Simulation summary

[GGA-PBEsol] hexagonal PuS [#194], started as NiAs type: magnetization M = 2.85 Bohr magnetons per atom
[GGA-PBEsol] rhombohedral Al5N3PAs [#160], on the lattice of Ga5N3PAs (remark: doubtful): mean density of states in a window of roughly ±0.2 eV centred on EF = 0.112 states/eV per atom
[TASK] tetragonal Al4Ga2P3Sb3 [#115], -3.6% biaxial strain in the (001) plane, other dimensions held: conduction-band effective mass = 0.26 m0
[MACE-MPA-0 (machine-learned potential)] monoclinic Sc3Te2S2 [#12]: ΔEf = -1.61 eV per atom
[LDA] rhombohedral FeLaO3 [#167]: magnetization M = 0.55 Bohr magnetons per atom [measured: FeLaO3 (orthorhombic perovskite, Pnma): saturation moment per atom = 0.0088 μB (single crystal, in a saturating field, weak ferromagnetic moment of canted antiferromagnet)]
[LDA] K3AlF6 [I4/mmm]: conduction-band effective mass = 0.58 m0
[GGA-PBEsol] Ti3Cr2 [I4/mmm]: ΔEf = 0.07 eV per atom
[HSE] monoclinic AsSbSeTe2 [#5], at 2 GPa: calculated band gap = 0.00 eV
[GGA-PBEsol] tetragonal CuLiPb2S2F2 [#115], -3.6% biaxial strain in the (001) plane: calculated band gap = 0.95 eV
[r²SCAN+rVV10] monoclinic Pb7SnSe4Te4 [#6], -1.6% biaxial strain in the (010) plane: elastic strain energy = 4.500 meV/atom, average in-plane stress (tensile positive) = -1.482 GPa
[r²SCAN+SOC] L12 Cu3Pd [#221]: mean density of states in a window of roughly ±0.2 eV centred on EF = 0.360 states/eV per atom, mean magnitude of the group velocity on the Fermi surface = 7.293 10⁵ m/s
[WC] V2Rh2GaAl [P-6m2]: mean density of states in a window of roughly ±0.2 eV centred on EF = 0.587 states/eV per atom
[WC] beta-Fe2PO5 (remark: not the ground state): mean density of states in a window of roughly ±0.4 eV centred on EF = 0.471 states/eV per atom, spin polarization near EF = -89.17 %, maximum local spin moment = 3.676 μ_B [measured: Fe2PO5 (Pnma): ordered moment = 4.22 μB (for Fe, the larger of two iron sites, at 12.1 K)]
[GGA-PBEsol] hexagonal NiSr2Si3 [#189]: ΔEf = -0.53 eV per atom
[GGA-PBEsol] orthorhombic Zr2SrBaO6 [#38], +2% biaxial strain in the (100) plane: distance from barium to the furthest atom in its first coordination sphere = 3.176 Å, strain perpendicular to the (100) plane = -1.071 %
[GGA-PBEsol] trigonal ZnPbTe2 [#156]: calculated band gap = 0.52 eV
[LDA] orthorhombic BiCa2KO5 [#71] (remark: doubtful: it includes the strain energy of another functional's geometry): ΔEf = -2.10 eV per atom
[r²SCAN] tetragonal LuBaTe2Cl [#123]: bulk elastic modulus = 43 GPa
[r²SCAN] monoclinic PbGe4S2Te3 [#8] (remark: doubtful: it includes the strain energy of another functional's geometry): ΔEf = -0.14 eV per atom
[r²SCAN+D3(BJ)] cubic Xe [#229]: median photon energy hν for optical transitions = 10.70 eV
[GGA-PBEsol] rhombohedral CoV3Hf2 [#166], at 5 GPa: V/N = 14.6 A^3/atom
[OFR2] tetragonal Co2NbTaSi4 [#115], on the lattice of TaNbCo2Al4: mean density of states in a window of roughly ±0.2 eV centred on EF = 0.802 states/eV per atom
[BLYP] cubic CdHg2La [#225], on the lattice of LaHg2Tl (remark: doubtful): mean density of states in a window of roughly ±0.2 eV centred on EF = 0.626 states/eV per atom, mean magnitude of the group velocity on the Fermi surface = 6.354 10⁵ m/s
[rVV10] monoclinic C2H12N12O4 [#15], at 3 GPa: V/N = 8.4 A^3/atom [measured: C2H12N12O4 (C2/c) at ambient pressure: volume = 9.21 Å³/atom (173 K, diffraction)]